Formula & Symmetry & Case & Theory & Remark & Result & lab value \\
\hline
CaSr$_2$BaTe$_4$ & No. 65 & - & r2SCAN & - & cell length a 9.501 Å; b 13.43 Å; c-axis length 4.745 Å; crystal density 4.734 g/cm^3; average distance from each atom to its closest neighbor 3.301 Å & - \\
NbSe$_2$ & No. 12 & - & rev-vdW-DF2 & - & calculated electronic band gap 0.0 eV & NbSe2 (P63/mmc): band gap 0 eV (a metal, no gap) \\
ordered Cs$_{0.5}$Li$_{0.5}$I & No. 129 & +1.5% uniaxial strain along [001] & PBEsol & without LO-TO splitting & highest Γ-point phonon frequency 320 1/cm & - \\
MgCO$_3$ & No. 150 & +2% uniaxial strain along [0001], other dimensions held & mBJ & - & calculated minimum vertical band gap 7.563 eV & - \\
Li$_2$SiS$_3$ & No. 9 & - & GW (G0W0 from r2SCAN) & - & calculated electronic band gap 5.1 eV & - \\
Ag2Hg2P2Se7S & P1 & - & PBEsol & - & orientationally averaged effective hole mass (harmonic average) 0.768 m_e; arithmetic mean of the Voigt and Reuss shear moduli 16.49 GPa; Young's modulus (Voigt–Reuss–Hill average) 42.73 GPa; frequency of the highest optical mode at Γ in the computed cell 470.0 1/cm; enthalpy of mixing ΔH$_{mix}$ from the Pc end members AgHgPS$_4$ and AgHgPSe$_4$ 2.744 meV per atom; Hill-averaged Poisson ratio 0.295 & - \\
Au$_3$RbTe$_2$ & No. 164 & - & PBEsol & - & bulk modulus 14 GPa & - \\
Y6In2GaP3 & C2/m & +1% biaxial strain in the (010) plane, other dimensions held & r2SCAN & - & lowest ω$_{opt}$(Γ) (< 0 if imaginary) 48.74 1/cm & - \\
GaSi$_3$C$_3$N & No. 6 & - & B3PW91 & - & calculated electronic band gap 4.1 eV & - \\
Pb$_5$Sn$_3$O$_{12}$ & No. 1 & -0.5% biaxial strain in the (001) plane & PBEsol & without LO-TO splitting & highest Γ-point phonon frequency 606 1/cm & - \\
SnMo$_2$S$_6$ & No. 164 & - & rVV10 & - & bulk modulus 47 GPa & - \\
Zr$_3$ZnO & No. 221 & - & PBEsol+U & - & electronic density of states near the Fermi level (within about 0.4 eV) 0.906 states/eV per atom; frequency of the highest optical mode at Γ in the computed cell 535.8 1/cm & - \\
InSc$_2$YN$_4$ & No. 111 & - & PBEsol & - & bulk modulus 136 GPa & - \\
Al$_2$PtRh & No. 65 & on the lattice of RhNiAl2 & WC & - & electronic density of states near the Fermi level (within about 0.2 eV) 0.492 states/eV per atom; mean Fermi speed 5.456 10⁵ m/s & - \\
In$_2$CdY & No. 12 & - & r2SCAN+D3(BJ)-ATM & - & electronic density of states near the Fermi level (within about 0.4 eV) 0.340 states/eV per atom & - \\
ordered TaSi$_{0.5}$Ge$_{0.5}$ & No. 10 & - & PET-OMAD-S (machine-learned potential) & - & lowest ω$_{opt}$(Γ) (< 0 if imaginary) -82.83 1/cm & - \\
Ga$_3$Ca$_4$LiN$_6$ & No. 229 & - & r2SCAN & without LO-TO splitting & highest Γ-point phonon frequency 961 1/cm & - \\
Ga$_2$ZnSeSTe$_2$ & No. 1 & -3% biaxial strain in the (100) plane & PBEsol & - & calculated electronic band gap 1.3 eV & - \\
Ga$_6$N$_2$P$_2$BiSb & No. 1 & - & PET-OMat-S (machine-learned potential) & - & arithmetic mean of the Voigt and Reuss shear moduli 40.41 GPa; Young's modulus (Voigt–Reuss–Hill average) 102.3 GPa; frequency of the highest optical mode at Γ in the computed cell 529.5 1/cm; enthalpy of mixing ΔH$_{mix}$ from the Cm end members Ga$_3$NPSb and Ga$_3$NPBi 3.309 meV per atom; Hill-averaged Poisson ratio 0.266; speed of sound (longitudinal, polycrystalline) 4.671 km/s & - \\
TeAsCl & No. 186 & +2.4% uniaxial strain along [1-100], other dimensions held & r2SCAN+rVV10 & - & calculated electronic band gap 1.2 eV & - \\
InBiSb$_2$S$_6$ & No. 8 & - & HSE06+D3(BJ) & - & calculated minimum vertical band gap 1.674 eV & - \\
L10 AlMn & - & -0.5% uniaxial strain along [100] & BEEF-vdW & without LO-TO splitting & highest Γ-point phonon frequency 330 1/cm & - \\
V$_2$Te & No. 129 & - & rVV10 & - & atomic volume 19 Å³/atom & - \\
PtCu$_2$Fe & No. 123 & - & LDA & - & electronic density of states near the Fermi level (within about 0.4 eV) 1.000 states/eV per atom; spin polarization near the Fermi level -69.69 %; maximum local spin moment 2.873 μ_B & - \\